Calculated properties

- Rb3BAs2 (space group C2/c), at 4.5 GPa: r2SCAN+rVV10 volume 29 Å³ per atom [experiment: Rb3BAs2 (C2/c) at ambient pressure: volume = 34.62 Å³/atom (diffraction)]
- ZnPtSb (space group F-43m): HSE06 hybrid DFT formation energy -0.6 eV per atom
- GaAlS2Se (space group Cm), [010] axis strained uniaxially by +1.2%: PET-OMAD-S (machine-learned potential) volume 23 Å³ per atom
- FeIrSi2 (space group P4/mmm): mBEEF volume 12 Å³ per atom